First-principles data

MoWN$_{2}$ (space group Pmm2), (110)-oriented surface, 7.0 Å thin film | PBEsol | surface energy 2.03 J/m²
SnO (space group Pmn21), sheet, 1 layer | PBE+D3(BJ) | electron affinity 2.85 eV; vs measured: SnO (P4/nmm): electron affinity 3.8 eV (printed film about 4 nm thick, UPS)
AgTe$_{2}$Se (space group I4/mmm) | PET-OMAD-S (machine-learned potential) | formation energy from the elements -0.03 eV/atom
LiPd$_{2}$Mn (space group Fm-3m) | r2SCAN | density of states within about 0.4 eV of the Fermi energy 0.244 states/eV per atom | spin polarisation of the electronic states near the Fermi level -8.42 % | largest on-site spin moment 4.111 Bohr magnetons
SnGe$_{2}$N$_{4}$ (space group Imma) | PBEsol | V/N 11.0 Å³ per atom
Cu$_{3}$Pt (space group Pm-3m), point defect $\mathrm{Pb_{Pt}}$, dopant: Pb, 12.5% | LDA | density of states within about 0.4 eV of the Fermi energy 0.294 states/eV per atom
GeSi3C4 (space group Cm) | PET-OMat-S (machine-learned potential) | V/N 11.4 Å³ per atom
AlBAs2 (space group I212121), neutral As vacancy (site 3 of 3), 32-atom cell | PBEsol+D3 | net spin magnetic moment per cell 1 Bohr magnetons | largest on-site spin moment 0.058 Bohr magnetons
cubic CdTe, (110)-oriented surface, 9.4 Å thin film | PBE+D3(BJ) | ionization potential (IP) 5.31 eV; vs measured: ionisation energy 5.8 eV ((110) face)
α-Zr (space group P6$_{3}$/mmc), (0001)-oriented surface, 10.2 Å thin film | PBE | density of states within about 0.2 eV of the Fermi energy 1.589 states/eV per atom
Li$_{6}$Cl$_{5}$Br (space group P2/m), point defect $\mathrm{F_{Cl}}$ (site 2 of 3), site fraction 1/10 | PW91 (remark: doubtful: it includes the strain energy of another functional's geometry) | energy of substitution -1.54 eV
LaCo3NiZn (space group P-6m2) | SCAN (remark: doubtful: it includes the strain energy of another functional's geometry) | excess enthalpy over a mechanical mixture of P-6m2 LaNi$_{4}$Zn and P-6m2 LaCo$_{4}$Zn -31.95 meV per atom
Si5C3Ge2 (space group Cm), neutral C vacancy (site 3 of 3), 30-atom cell, from the pure elements | PBE | formation energy -1.30 eV
GaAlAs2 (space group Cm) | MACE-MPA-0 (machine-learned potential) | V/N 23.6 Å³ per atom
GeBiSbTe4, sheet | PBE (remark: doubtful) | electron affinity 4.74 eV
CuAu-I-type Ga$_{2}$AsSb, point defect $\mathrm{Ga_{i}}^{0}$, 32 atoms/cell | r2SCAN | maximum host-atom displacement 0.155 Å